Simulation summary

According to PBEsol+DMFT, Sn3Ni2 (space group P-3m1, trigonal) has a maximum long-time d-shell magnetic moment in the paramagnetic phase of 0.055 μ_B, a max. instantaneous d moment of 0.948 μ_B and a quasiparticle mass renormalization of 1.173. At the vdW-DF-C09 level, Ga4Pd2La2SiGe (space group Pmn2_1, orthorhombic) (superlattice, 2/2 stacking) shows a density of states N(E) averaged over approximately E_F ± 0.4 eV of 0.295 states/eV per atom. According to hybrid DFT (HSE06), Nb2KRbO6 (space group Amm2, orthorhombic) (superlattice, 1/1 stacking) (remark: doubtful) has a reciprocal of the direction-averaged inverse hole effective mass of 1.556 m_0. As measured, LaN (Fm-3m) has a volume of 18.30 Å³/atom (diffraction). At the DFT-PBEsol level, rock-salt LaN (space group Fm-3m) shows a mean atomic volume of 18.1 Å³ per atom. At the GAM level, CrHfN2 (space group I41/amd) shows a density of states N(E) averaged over approximately E_F ± 0.4 eV of 0.281 states/eV per atom, a degree of spin polarisation around E_F of 18.43 % and a maximum spin magnetic moment on a single atom of 2.975 μ_B. At the PET-MAD-S 1.6 (machine-learned potential) level, GaAlNb2Zr2 (space group P4mm, tetragonal) (superlattice, 1/1 stacking) shows a mean atomic volume of 19.5 Å³ per atom. As measured, CuInO2 (R-3m) has a volume of 13.60 Å³/atom (diffraction). According to hybrid DFT (HSE06), delafossite CuInO2 (space group R-3m) has a mean atomic volume of 13.7 Å³ per atom. Experimentally, MgO (Fm-3m) has a bulk modulus of 162.8 GPa (periclase, 298 K, adiabatic, Voigt-Reuss-Hill average). According to DFT-PBEsol, MgO (space group Fm-3m) has an incompressibility of 158 GPa. According to SOGGA, PtIr3Ba2 (space group R-3m, rhombohedral) has a density of states N(E) averaged over approximately E_F ± 0.4 eV of 0.831 states/eV per atom and a Γ-point frequency of the computational cell's topmost phonon branch of 178.6 cm⁻¹. According to rVV10, MgZrCo4 (space group F-43m) has a longitudinal acoustic velocity (polycrystalline average) of 5.684 km/s, a v_t (polycrystal) of 2.929 km/s and a Debye temperature from elastic constants of 409.6 K. At the DFT (r2SCAN) level, SiGeO4 (space group P2221) (4 + 4 superlattice) shows a mean atomic volume of 15.4 Å³ per atom. According to DFT-PBEsol, GaAlAg2S4 (space group P3m1, trigonal) (superlattice, 2/2 stacking) has a ΔE_f of -0.58 eV atom⁻¹. At the DFT-PBEsol level, TiSnS4 (space group P-4m2) (2 + 2 superlattice) shows a mean atomic volume of 21.1 Å³ per atom. At the DFT (r2SCAN) level, RbO (space group Cmce, orthorhombic) shows a median energy of optical transitions of 10.54 eV. According to hybrid DFT (HSE06), NiCo2Ru3 (space group P3m1, trigonal) has a calculated VBM–CBM gap of 0.00 eV. According to DFT (r2SCAN), Ti6O (space group P-31m, trigonal) has a density of states N(E) averaged over approximately E_F ± 0.4 eV of 0.773 states/eV per atom.